First-principles data

According to PBEsol, K2Cd2SnP in P4mm has a bulk resistivity at room temperature of 33.2 μΩ-cm.
At the PBEsol level, rock-salt YAs in Fm-3m shows a bulk resistivity at room temperature of 20.8 μΩ-cm.
According to r2SCAN, Be5Pd3 in #123 has a bulk resistivity at room temperature of 13.1 μΩ-cm.
According to r2SCAN, BeLiGe in #129 has a bulk resistivity at room temperature of 26.5 μΩ-cm.
According to PBEsol, Pd2LaSi2 in #139 has a bulk resistivity at room temperature of 18.7 μΩ-cm.
At the PBEsol level, Au3Lu2K in #123 shows a bulk resistivity at room temperature of 37.0 μΩ-cm.
According to r2SCAN, Au2Lu in #139 has a bulk resistivity at room temperature of 8.3 μΩ-cm.
At the PBEsol level, SrPt3P in P4mm shows a bulk resistivity at room temperature of 33.2 μΩ-cm.
At the r2SCAN level, AgZr2 in #139 shows a bulk resistivity at room temperature of 26.6 μΩ-cm.
According to r2SCAN, Y2CaSbPo2 in #164 has a bulk resistivity at room temperature of 32.4 μΩ-cm.
According to r2SCAN, Cu3AlSn in P-6m2 has a bulk resistivity at room temperature of 6.3 μΩ-cm.
At the PBEsol level, L11 PtCu in R-3m shows a bulk resistivity at room temperature of 3.2 μΩ-cm.
According to r2SCAN, Lu3Si3B2H in #189 has a bulk resistivity at room temperature of 36.5 μΩ-cm.
According to PBEsol, YLaS2 in #166 has a bulk resistivity at room temperature of 15.3 μΩ-cm.
At the r2SCAN level, ThSb2 in P4/nmm shows a bulk resistivity at room temperature of 24.0 μΩ-cm.
At the PBEsol level, Cs2PtHgCd in Immm shows a bulk resistivity at room temperature of 23.3 μΩ-cm.
At the PBEsol level, NbS (niobium monosulfide) in #187 shows a bulk resistivity at room temperature of 16.0 μΩ-cm.
According to PBEsol, BeRe2 in #194 has a bulk resistivity at room temperature of 16.6 μΩ-cm.
According to r2SCAN, Au11Pd4K3 in #191 has a bulk resistivity at room temperature of 13.9 μΩ-cm.
According to PBEsol, B1 scandium monosulfide has a bulk resistivity at room temperature of 25.6 μΩ-cm. Measurements on ScS (Fm-3m) find a resistivity of 20 μΩ cm (300 K).
At the PBEsol level, AlLuC in #63 shows a bulk resistivity at room temperature of 16.0 μΩ-cm.
At the PBEsol level, AlTi4GeC2 in #187 shows a bulk resistivity at room temperature of 17.3 μΩ-cm.
At the PBEsol level, ZnCuNi in #99 shows a bulk resistivity at room temperature of 4.1 μΩ-cm.
According to PBEsol, Hg2MgY in #225 has a bulk resistivity at room temperature of 10.5 μΩ-cm.
At the PBEsol level, In4PtIrLi in #123 shows a bulk resistivity at room temperature of 9.3 μΩ-cm.
According to r2SCAN, Ti6IrSb in Pm-3 has a bulk resistivity at room temperature of 161.3 μΩ-cm.
According to PBEsol, ReMo2Ta5 in #99 has a bulk resistivity at room temperature of 8.3 μΩ-cm.
At the r2SCAN level, Pa3HfCo4Sn4 in P-43m shows a bulk resistivity at room temperature of 106.8 μΩ-cm.
At the r2SCAN level, Lu2PS in P4/mmm shows a bulk resistivity at room temperature of 15.1 μΩ-cm.
According to PBEsol, Ba2Sb in #139 has a bulk resistivity at room temperature of 140.4 μΩ-cm.
At the PBEsol level, ZrTiN2 in P4/mmm shows a bulk resistivity at room temperature of 19.5 μΩ-cm.
According to PBEsol, Rb2Cs in #194 has a bulk resistivity at room temperature of 19.7 μΩ-cm.